DFT-r2SCAN run on Ba3Y4O9 [R32] finished: bulk modulus B = 109 GPa
r²SCAN+rVV10 run on SnV4O12 [C2/c, #15] finished: bulk modulus B = 78 GPa
r²SCAN+U run on Cu2CoSiO5 [P2_1, #4] finished: bulk modulus B = 124 GPa
DFT-r2SCAN run on Sc6Ni16Si7 [Fm-3m, #225] finished: bulk modulus B = 176 GPa
r²SCAN+rVV10 run on RbSeO2F [P2_1/m, #11] finished: bulk modulus B = 22 GPa
DFT-PBEsol run on In2AlN3 [Cmc2_1, #36] finished: bulk modulus B = 156 GPa
DFT-PBEsol run on AgGaSiO4 [R3c] finished: bulk modulus B = 53 GPa
r²SCAN+rVV10 run on Ga4SnO8 [C2/m, #12] finished: bulk modulus B = 166 GPa
r²SCAN+rVV10 run on Au4HgIn3 [Pmm2, #25] finished: bulk modulus B = 88 GPa
DFT-r2SCAN run on NaYW2O8 [I-4] finished: bulk modulus B = 86 GPa
r²SCAN+rVV10 run on InAsSe [Pbam, #55] finished: bulk modulus B = 24 GPa
DFT-r2SCAN run on rutile FeF2 [P4_2/mnm, #136] finished: bulk modulus B = 112 GPa [measured: bulk modulus = 103.7 GPa (298 K, from measured elastic constants)]